First-principles data

Calculations on LuSeO3F [P-1] with DFT (r2SCAN) yield a volume of 15.5 Å³/atom.

As measured, VAgO3 (C2/c) has a volume of 14.08 Å³/atom (diffraction). With SCAN, we obtain for VAgO₃ [R3̄, no. 148] a volume of 11.8 Å³/atom.

With MS1, we obtain for MoWNbTa [F4̄3m, no. 216] (under uniaxial strain of +1.5% in the [001] direction) a volume of 16.6 Å³/atom.

Calculations on WMnSrO₆ [P312, no. 149] with DFT (PBEsol) yield a volume of 13.2 Å³/atom.